Formula & Space group & System & Functional & Remark & Result & measured \\
\hline
cubic SrHfO$_{3}$ & - & at 8 GPa & GW (G₀W₀@PBE) & - & calculated smallest direct gap 5.882 eV & SrHfO3 (Pnma): band gap 6.1 eV (film, spectroscopic ellipsometry) \\
LuInGa$_{2}$O$_{6}$ & No. 146 & +0.8% biaxial strain in the (0001) plane & PBEsol+D3 & doubtful & hole mass (harmonic mean over directions) 3.024 m_e & - \\
niccolite (NiAs) & - & - & DFT-r2SCAN & - & density of states within about 0.2 eV of the Fermi level 0.488 states/eV per atom & - \\
GaScAl$_{2}$O$_{6}$ & No. 146 & -1% biaxial strain in the (0001) plane & DFT-PBEsol & - & energy relative to the unstrained cell 3.188 meV/atom; mean in-plane stress, positive in tension -5.087 GPa & - \\
Al4Sb3P & P-43m & - & DFT-PBEsol & - & shear modulus (Hill average) 31.82 GPa; Young's modulus (Hill average) 81.14 GPa; elastic constant C11 89.66 GPa; elastic constant C12 45.32 GPa; elastic constant C44 40.54 GPa & - \\
ordered AlP$_{0.8}$As$_{0.2}$ & No. 44 & -1% uniaxial strain along [100] & GFN1-xTB (tight binding) & - & energy relative to the unstrained cell 0.666 meV/atom; uniaxial stress, positive in tension -1.008 GPa & - \\
Ga$_{7}$AlP$_{6}$Sb$_{2}$ & No. 6 & - & MACE-MPA-0 (machine-learned potential) & without LO-TO splitting & top optical phonon 421 cm⁻¹ & - \\
ordered Mg$_{0.5}$Zn$_{0.5}$O & No. 156 & +2.4% biaxial strain in the (0001) plane & rigid-ion Morse (force field) & - & volume 11.8 Å³ per atom & - \\